Computed values

Calculations on Ge3 Sc5 (space group #193) with MS1 yield a mean density of states in a window of roughly ±0.4 eV centred on EF of 0.565 states/eV per atom.
Experimentally, InN (F-43m) has a highest zone-centre phonon of 457 cm⁻¹ (film, Raman scattering). Calculations on wurtzite InN (space group #186) with DFT (LDA) (remark: without LO-TO splitting) yield a highest Γ-point phonon frequency of 572 1/cm.
Calculations on P1 Re3 (space group #82) with DFT-PBEsol yield a ρ of 17.91 g cm⁻³, an average nearest-neighbor distance of 2.402 Å, an a-axis length of 9.578 Å, a c-axis length of 4.768 Å and a mean first-shell distance at the Re site of 2.739 Å.
Calculations on Li5PSe (space group P4/mmm) (on the lattice of Li5PS) with DFT-r2SCAN yield a calculated VBM–CBM gap of 1.9 eV.
Calculations on MoTi2NbN4 (space group R3m) with SevenNet-0 (machine-learned potential) yield a bulk modulus B of 252 GPa.
Calculations on L12 PtNi₃ (space group #221) (spin-unpolarized) with HSEsol (remark: doubtful: it includes the strain energy of another functional's geometry) yield a total energy minus that of the run with ferromagnetic starting moments of 365.6 meV per Ni atom.
Calculations on C6H22F4N2Sn (space group P-1) with HSE06+D3(BJ) yield a calculated lowest direct bandgap of 6.540 eV.
With DFT-r2SCAN, we obtain for Ge2 Sb2 Se5 (space group #8) (+1% uniaxial deformation along [100]) an a-axis length of 12.86 Å and a lattice parameter b of 5.707 Å.
With DFT-HSE06, we obtain for Cr1 Mn1 P2 (space group #194) a calculated VBM–CBM gap of 0.0 eV.
Calculations on Al3 Mo1 Ti2 (space group #65) with DFT-HSE06 yield a mean density of states in a window of roughly ±0.2 eV centred on EF of 0.509 states/eV per atom.
Calculations on Cd1 O4 Sr3 (space group #221) with TASK yield a calculated lowest direct bandgap of 1.923 eV.
With rVV10, we obtain for Hf4 S8 Sn1 Te2 (space group #156) a formation energy per atom of -1.3 eV per atom.